DFT results

| Crystal | Space group | System | Functional | Remark | Result | lab value |
|---|---|---|---|---|---|---|
| alpha-TiNI | Pmmn | - | DFT-HSE06 | - | theoretical minimum direct energy gap 0.54 eV | - |
| tetragonal As₄Ga₂GeZn | I4̄2m, no. 121 | start: r²SCAN | GW (G0W0@r²SCAN) | - | theoretical energy gap 1.20 eV | - |
| rhombohedral KNb₃O₁₂Se₂ | R32, no. 155 | - | r²SCANh | - | ε(0) 17.2 | - |
| monoclinic ordered Ga₂Te₁.₇₅Se₁.₂₅ | Pm, no. 6 | (101̄) face | r²SCAN+rVV10 | may be polar | surface energy σ 0.49 J/m^2 | - |
| Hf3O2S4 | C2/m | carriers: electrons | DFT-HSE06 | - | smallest vertical energy difference, up to 5 eV, between the electron band and the next band near the conduction band edge in HSE06 0.63 eV; limited conduction-band DOS effective mass from HSE06 0.59 m_e | - |
| monoclinic Ba₂CsO₈TlV₂ | P2₁, no. 4 | temperature: 300, mass of: Tl, mass: 132.9 | Boltzmann equation in r²SCAN, with Tl's mass set to 132.9 | - | κ_l,avg (300 K, BTE, r2SCAN, mass of one element modified) 0.56 W/mK; maximum directional κ_L at room temperature from the r2SCAN phonon Boltzmann transport equation with one element's mass modified 0.62 W/mK; r2SCAN BTE phonon thermal conductivity κ_ph in the direction of poorest heat conduction at room temperature, with one element assigned a different mass 0.52 W/mK; κ_L,max/κ_L,min at room temperature (r²SCAN, BTE, mass of one element modified) 1.18; orientationally averaged lattice thermal conductivity κ_l at room temperature with monoisotopic elements and mass substitution on one species (Peierls–Boltzmann equation, r2SCAN) 0.56 W/mK; average frequency-normalised phonon broadening at room temperature from Boltzmann transport in r2SCAN with a modified mass for one element 7.30 % | - |
| hexagonal HfSe₃Sr | P6₃/mmc, no. 194 | (303̄1) face | r²SCAN+rVV10 | perhaps lowered by a distortion | surface energy σ 0.33 J/m^2 | - |
| trigonal B₃W | P3̄m1, no. 164 | (011̄1) face | DFT-r2SCAN | - | surface energy σ 3.34 J/m^2 | - |
| hexagonal KNbS₂ | P6̄m2, no. 187 | - | r²SCAN+rVV10 | - | mean atomic volume 19.9 Å^3/atom | KNbS2 (P63/mmc): volume = 19.65 Å³/atom (diffraction) |
| tetragonal B₂Rh₅Ti₃ | P4/mbm, no. 127 | - | DFT-r2SCAN | - | mean atomic volume 12.8 Å^3/atom | - |
| hexagonal Bi₃CuHo₅ | P6₃/mcm, no. 193 | - | DFT-r2SCAN | - | shear modulus G 29 GPa; Young's modulus of elasticity 76 GPa | - |
| rhombohedral F₂MoO₂ | R32, no. 155 | (011̄5) face | DFT-r2SCAN | - | surface energy σ 0.10 J/m^2 | - |
| rhombohedral B₄TaZr | R3̄m, no. 166 | - | DFT-r2SCAN | - | mean atomic volume 10.0 Å^3/atom | - |
| galena (PbS) | - | - | DFT-HSE06 | - | theoretical energy gap 0.87 eV | band gap = 0.41 eV (powder, diffuse reflectance) |
| Hf2Zr3AlSi2N | C2/c | - | phonons alone in r²SCAN, at 300 K | - | electron λ_mfp (300 K, r2SCAN) 3.8 nm | - |
| tetragonal Ir₂LiPdRu₂ | P4/mmm, no. 123 | - | DFT-r2SCAN | - | shear modulus G 98 GPa; Young's modulus of elasticity 234 GPa | - |
| rhombohedral Fe₃IrLaSb₁₂ | R3̄, no. 148 | (134̄1) face, spin-restricted | DFT-r2SCAN | - | surface energy σ 1.17 J/m^2 | - |
| Cs2TiSnW2O8(AsO4)2 | P1 | - | DFT-HSE06 | - | phonon thermal conductivity along a at room temperature from the BTE with HSE06 force constants 0.66 W/mK; HSE06 phonon thermal conductivity in the b direction at room temperature from Boltzmann transport theory 0.85 W/mK; lattice part of the thermal conductivity parallel to c at room temperature (Boltzmann transport theory, HSE06 hybrid DFT) 0.30 W/mK; phonon MFP at 50% of cumulative κ_L at room temperature from the HSE06 Boltzmann transport equation 1.2 nm; isotopically pure mean κ_L at room temperature (HSE06, BTE) 0.61 W/mK; HSE06-BTE ratio of four-phonon to total scattering for heat-conducting modes at room temperature 37.0 % | - |
| tetragonal GeOSc | P4/nmm, no. 129 | - | DFT-PBEsol | - | mean atomic volume 15.3 Å^3/atom | - |
| TaNb2B3O12 | I41/amd | - | DFT-r2SCAN | - | shear modulus G 162 GPa; Young's modulus of elasticity 410 GPa | - |
| AlF₆LiSr (LiSAF) | - | - | DFT-r2SCAN | - | r2SCAN phonon thermal conductivity in the a direction at room temperature from Boltzmann transport theory 2.32 W/mK; lattice thermal cond. κ_latt ∥ b (T = 300 K, r2SCAN, Boltzmann eq.) 2.32 W/mK; r2SCAN BTE lattice thermal conductivity along c at room temperature 2.53 W/mK; cutoff MFP giving half of the total lattice thermal conductivity at room temperature by the BTE with the r2SCAN meta-GGA 16.0 nm; average LTC at room temperature excluding isotope scattering, from r2SCAN Boltzmann transport calculations 2.39 W/mK; four-phonon (4ph) share of scattering among the phonons responsible for heat transport at room temperature from the Peierls–Boltzmann equation in r2SCAN 12.0 % | thermal conductivity = 3.3 W/(m K) (trigonal, 300 K), thermal conductivity = 3.1 W/(m K) (single crystal, along c) |
| tetragonal Bi₃Li₄ | I4/mmm, no. 139 | - | vdW-DF3-opt2 | - | theoretical energy gap 0.00 eV | - |
| orthorhombic Ni₃Si₂ | Pmmn, no. 59 | (011) face, spin-restricted | DFT-r2SCAN | - | WF 4.85 eV | - |
| hexagonal BFe₆Si₂ | P6̄2m, no. 189 | - | DFT-r2SCAN | - | compression modulus 208 GPa | - |